Computed values

rhombohedral NiPd(11-20) slab (R-3m, rhombohedral), film thickness 8.1 Å by PBE => density of electronic states g(E) within roughly 0.2 eV on either side of the Fermi level 1.652 states/eV per atom, spin polarization around the Fermi energy -79.73 %, maximum site-projected spin moment 0.920 Bohr magnetons
Li4MgHg2Ge (R3m), (11-20) surface, 6.8 Å film by r²SCAN+SOC (remark: doubtful) => density of electronic states g(E) within roughly 0.2 eV on either side of the Fermi level 0.368 states/eV per atom
ZrWC2 (P-6m2), (11-20) surface, 4.6 Å film by PBE => density of electronic states g(E) within roughly 0.2 eV on either side of the Fermi level 0.812 states/eV per atom
In2Sn (C2/m) by revPBE => density of electronic states g(E) within roughly 0.2 eV on either side of the Fermi level 0.501 states/eV per atom, mean magnitude of the group velocity on the Fermi surface 11.71 10⁵ m/s
PdCo2Si6 (P-3m1) by PBEsol => density of electronic states g(E) within roughly 0.2 eV on either side of the Fermi level 0.255 states/eV per atom
orthorhombic VSi2 (vanadium disilicide) (Fddd, orthorhombic), (0 0 1) slab, film thickness 8.3 Å by PBEsol => density of electronic states g(E) within roughly 0.2 eV on either side of the Fermi level 0.849 states/eV per atom
VS2 (P-3m1) by PBE+D3(BJ) => density of electronic states g(E) within roughly 0.2 eV on either side of the Fermi level 0.687 states/eV per atom, mean magnitude of the group velocity on the Fermi surface 3.399 10⁵ m/s
tetragonal InBi (indium bismuthide) (P4/nmm, tetragonal), (1 0 0) slab, film thickness 5.0 Å by PW91 (remark: doubtful) => density of electronic states g(E) within roughly 0.2 eV on either side of the Fermi level 0.236 states/eV per atom
In4NPAs2 (R3m) by r2SCAN => density of electronic states g(E) within roughly 0.2 eV on either side of the Fermi level 0.076 states/eV per atom
monoclinic NbSbSe4 (P2/m, monoclinic), ultrathin sheet, layer count 1 by PBE+D3(BJ) => density of electronic states g(E) within roughly 0.2 eV on either side of the Fermi level 0.206 states/eV per atom
LaMnSi2 (Cmcm), (001) surface, 8.1 Å film by RPBE => density of electronic states g(E) within roughly 0.2 eV on either side of the Fermi level 0.638 states/eV per atom, spin polarization around the Fermi energy -10.05 %, maximum site-projected spin moment 3.119 Bohr magnetons
CoNi (R-3m), (10-10) surface, 4.2 Å film by PBEsol => density of electronic states g(E) within roughly 0.2 eV on either side of the Fermi level 1.407 states/eV per atom, spin polarization around the Fermi energy -78.13 %, maximum site-projected spin moment 1.841 Bohr magnetons
cubic CrLiRu2 (Fm-3m, cubic) by PBE => density of electronic states g(E) within roughly 0.2 eV on either side of the Fermi level 0.820 states/eV per atom, mean magnitude of the group velocity on the Fermi surface 3.454 10⁵ m/s
monoclinic ordered Hf0.5Ti0.5NbC2 (C2/m, monoclinic) by PBEsol => density of electronic states g(E) within roughly 0.2 eV on either side of the Fermi level 0.315 states/eV per atom
fcc cobalt by PBE => density of electronic states g(E) within roughly 0.2 eV on either side of the Fermi level 1.118 states/eV per atom, mean magnitude of the group velocity on the Fermi surface 3.852 10⁵ m/s, spin polarization around the Fermi energy -73.42 %, maximum site-projected spin moment 1.702 Bohr magnetons; vs observed: Co (cubic close-packed (fcc), nanocrystalline, Fm-3m): ordered moment = 1.8 μB (film, 21.6 nm, for Co, 300 K, SQUID magnetometry)
tetragonal Pd2Sb2Y (P4/nmm, tetragonal) by PBE => density of electronic states g(E) within roughly 0.2 eV on either side of the Fermi level 0.514 states/eV per atom